Simulation summary

crystal, symmetry, system, theory, remark, result, measured
rhombohedral CaCdO2 (calcium cadmium oxide), "R-3m, No. 166", -, HSE, -, calculated band gap 3.36 eV, "Cd0.5Ca0.5O (alloy, Fm-3m): optical gap 2.83 eV"
tetragonal BaHfN2 (barium hafnium nitride), "P4/nmm, No. 129", (001) surface, r²SCAN, -, surface formation energy 0.57 J m⁻², -
monoclinic Cs12Pb11GaBr24Cl12, "Cm, No. 8", -, HSEsol, the magnetic order is undecided, max. atomic moment 0.28 μB; magnetization 0.01 T, -
orthorhombic Ba-Pd-In compound Ba2Pd3In5, "Ibam, No. 72", B in an interstitial position (B_i), r²SCAN, -, interstitial boron binding energy -0.86 eV; V(host + one B atom) − V(host) 16.8 Å3; net spin moment change of the simulation cell after inserting one boron atom 0.00 μB, -